zincblende HgSe (space group F-43m) (P = 6 GPa) was studied in DFT (PBEsol) (remark: without LO-TO splitting), where its maximum zone-center phonon frequency (no LO-TO splitting) equals 154 cm^-1. In the lab, HgSe (F-43m) at ambient pressure shows a highest zone-centre phonon of 132 cm⁻¹ (far-infrared reflectivity).